- ZnCdO2 in P4/mmm, +2.4% uniaxial strain along [001]: DFT (r2SCAN) volume 12 Å^3/atom
- AlInB2P4 in Pmm2, #25, 7.5 GPa: DFT-LDA volume 15 Å^3/atom
- L12 Mn3Ge: DFT (PBEsol) volume 12 Å^3/atom
- La2CuGeAl6 in P4mm, #99: LAK volume 21 Å^3/atom
- Co2Ca2BSi in Immm, #71, (100) plane strained biaxially by -3%: DFT-LDA volume 16 Å^3/atom
- Pt5PdCo2 in I4/mmm, #139, uniaxially strained by -1.2% along [001]: r2SCAN+rVV10 volume 14 Å^3/atom
- P2O3 in Fdd2, #43: DFT (r2SCAN) volume 17 Å^3/atom [measured: P2O3 (P21/m): volume = 16.60 Å³/atom (diffraction)]
- CuZn2GaTe4 in I-42m, +1.6% biaxial strain in the (100) plane: Hartree-Fock volume 32 Å^3/atom